Calculated properties

crystal & space group & case & expt. & method & remark & result \\
\hline
CdSc2ZrO & P4/mmm, #123 & - & - & PBEsol & - & mean atomic volume 17.0 A^3/atom \\
In3BAs3Sb & Pmm2, #25 & - & - & HSE06 & - & calculated E_gap 0.00 eV \\
NaRb2N & C2, #5 & - & - & PBEsol & - & ρ 2.954 g/cc; mean NN distance 2.728 Å; cell parameter a 9.180 Å; cell parameter along the b axis 5.419 Å; c-axis lattice parameter 4.699 Å; conventional unit cell angle β 91.05 ° \\
TmBi2O4Br & P4/mmm, #123 & +0.75% biaxial strain in the (001) plane & - & PBEsol & - & electronic density of states near the Fermi level (within about 0.2 eV) 0.809 states/eV per atom; spin polarization around the Fermi energy -100 %; maximum local spin moment 1.794 Bohr magnetons; E_strain 1.283 meV per atom; average in-plane stress (σ_xx + σ_yy)/2 (tensile > 0) 1.706 GPa \\
ordered Ti2Mo0.5W0.5Al3 & C2/m, #12 & -0.8% uniaxial strain along [010] & - & r2SCAN & - & cell parameter a 8.077 Å; cell parameter along the b axis 8.341 Å; c-axis lattice parameter 5.904 Å; ρ 5.625 g/cc; mean NN distance 2.710 Å; distance from tungsten to the closest atom in its first coordination shell 2.698 Å \\
tetradymite-type Bi2Se2Te & - & -1.5% biaxial strain in the (0001) plane & unstrained Bi2Se2Te (rhombohedral tetradymite-type, R-3m): highest zone-centre phonon = 159 cm⁻¹ (300 K, polarised micro-Raman) & rVV10 & without LO-TO splitting & maximum zone-center phonon frequency (no LO-TO splitting) 163 cm-1 \\
ordered Mg0.25Cd0.5Zn0.25Se & Pm, #6 & at 1 GPa & - & r2SCAN & - & mean atomic volume 26.2 A^3/atom \\
LaNaOSe & P4/nmm, #129 & - & - & HSE06 & doubtful & harmonic mean of the directional hole effective masses 0.670 m_e \\
Sr3OTe2 & P-3m1, #164 & - & - & mBEEF & - & formation enthalpy -2.05 eV atom⁻¹ \\
2H-NbS2 & - & +4.5% shear strain between [1-100] and [0001] & unstrained NbS2 (3-layer polytype, R3m): highest zone-centre phonon = 450 cm⁻¹ (Raman spectroscopy) & HSE06+D3(BJ) & without LO-TO splitting & maximum zone-center phonon frequency (no LO-TO splitting) 442 cm-1 \\
TiMoSi2 & Pmm2 & - & - & LDA & doubtful: it includes the strain energy of another functional's geometry & formation enthalpy -0.46 eV atom⁻¹ \\
MgZrIrGa & F-43m, #216 & - & - & EV93 & - & calculated E_gap 1.02 eV \\
ordered W0.5Mo0.5Se2 & R3m, #160 & - & W0.5Mo0.5Se2 (monolayer, P63/mmc): optical gap = 1.63 eV (monolayer, 12 K, photoluminescence) & HSE06 & - & calculated E_gap 1.44 eV \\
BaPb3-type YAl3 & - & - & - & r2SCAN & - & electronic density of states near the Fermi level (within about 0.4 eV) 0.319 states/eV per atom; structural energy difference relative to the P63/mmc form 8.88 meV per atom \\
Dy4Pt4BiSb3 & P-43m, #215 & - & - & PBEsol & doubtful & electronic density of states near the Fermi level (within about 0.4 eV) 1.997 states/eV per atom; ΔE_mix vs. F-43m DyPtSb and F-43m DyPtBi -1.420 meV per atom \\
C15 ScNi2 & - & - & - & mBEEF & - & electronic density of states near the Fermi level (within about 0.2 eV) 0.666 states/eV per atom \\